Computed values

Experimentally, ZrN (Fm-3m) has a C44 of 138 GPa (295 K, neutron scattering). With revPBE+D3, we obtain for rock-salt ZrN (Fm-3m) an elastic constant C33 of 598 GPa, an elastic constant C44 of 120 GPa and an elastic constant C66 of 120 GPa.
In the lab, CdTe (F-43m) shows a C44 of 19.94 GPa (zincblende, 298 K). Calculations on zinc-blende CdTe (F-43m) with rVV10 yield an elastic constant C33 of 46.1 GPa, an elastic constant C44 of 17.1 GPa and an elastic constant C66 of 17.1 GPa.
With r2SCAN, we obtain for L21 FeCo2Ge a cohesive energy of 4.70 eV per atom.
With RPBE, we obtain for LaAgSb2 (P4/nmm) a formation energy of -0.73 eV per atom.
Calculations on ZrRb2F6 (P-3m1) with PBE (remark: the highest of several in any direction) yield a LO phonon at Γ of 553 cm⁻¹.
Calculations on alamosite (PbSiO3) with r2SCAN yield a cohesive energy of 5.57 eV per atom.
With HSE06, we obtain for geikielite (TiMgO3) (R-3) an isotropic shear modulus of 95.6 GPa, an isotropic Young's modulus of 244 GPa, an isotropic Poisson's ratio of 0.275, an elastic constant C11 of 353 GPa, an elastic constant C12 of 149 GPa and an elastic constant C13 of 89.9 GPa.
Calculations on triclinic CuWO4 (P-1) with HSE06 (remark: in its own antiferromagnetic order) yield a net magnetic moment of 0.00 μB per atom.